[r2SCAN+rVV10] PuLi2At6 (P-31m, #162): total magnetic moment per atom = 0.00 μB/atom
[r2SCAN] NaCa6TiSi4O18 (P-1, #2): total magnetic moment per atom = 0.03 μB/atom
[r2SCAN+U] CsBa2PuO5 (Immm): total magnetic moment per atom = 0.00 μB/atom
[r2SCAN] Gd-Co-Os compound GdCoOs (Imma, #74): total magnetic moment per atom = 1.86 μB/atom
[r2SCAN] monostrontium ruthenate (Cm, #8): total magnetic moment per atom = 0.00 μB/atom [observed: SrRuO3 (orthorhombic perovskite, Pnma): saturation moment per atom = 0.32 μB (single crystal, magnetization)]
[r2SCAN] Gd2CuSe4O12 (P21/c, #14): total magnetic moment per atom = 0.68 μB/atom
[r2SCAN+U] CsInUBr6 (P-31c): total magnetic moment per atom = 0.22 μB/atom
[r2SCAN+U+rVV10] KCu2MoBr8 (P-1): total magnetic moment per atom = 0.00 μB/atom
[r2SCAN] Am3CuGeS7 (P63, #173): total magnetic moment per atom = 1.50 μB/atom
[r2SCAN] Eu3Zr(PO4)4 (Cm): total magnetic moment per atom = 0.79 μB/atom
[r2SCAN] CsNpO5C (P63/mmc, #194): total magnetic moment per atom = 0.00 μB/atom
[r2SCAN+rVV10] CaEuSb (calcium europium antimonide) (I4/mmm, #139): total magnetic moment per atom = 0.00 μB/atom